We ran r2SCAN+rVV10 on a (100)-oriented Rb₅Zr₄F₂₁ surface (#4) and found that its γ_surf is 0.31 J/m².
We ran r²SCAN on Fe₉Sn (#123) (remark: the magnetic order is undecided) and found that its total magnetic moment per atom is 2.42 μB per atom.
When PtHfIrO₆ (#31) is calculated with r²SCAN (remark: the magnetic order is undecided), the maximum magnetic moment on an individual atom is 0.26 Bohr magnetons, the magnetisation μ_0M is 0.03 T, the absolute spin polarisation at the Fermi level is 1 % and the magnetic energy difference ΔE = E_other − E_FM (lowest-energy other order) is 1 meV per magnetic atom.
When BiNbSb₂Te₆ (#149) is calculated with r2SCAN+rVV10, the mass density is 6.84 g cm⁻³, the E_hull (compound itself excluded from the hull) is 37 meV atom⁻¹, the cohesive energy E_c is 3.25 eV per atom and the electronic density of states at the Fermi level N(E_F) is 0.13 per eV per atom.
We ran r²SCAN on ZnGeN₂ (zinc germanium dinitride) (#156) and found that its total magnetic moment per atom is 0.00 μB per atom.
We ran r2SCAN+U on Sr3NiO5 (C2/c) and found that its E_f is -2.38 eV per atom.
When the (11-21) surface of Fe6SiP2 (P-6) is calculated with r²SCAN, the γ_surf is 1.33 J/m².
When Li₂TiF₆ (lithium hexafluorotitanate) (#136) is calculated with r²SCAN, the average volume per atom is 10.5 Å^3/atom. In experiments on it, the volume is 10.64 Å³/atom (diffraction).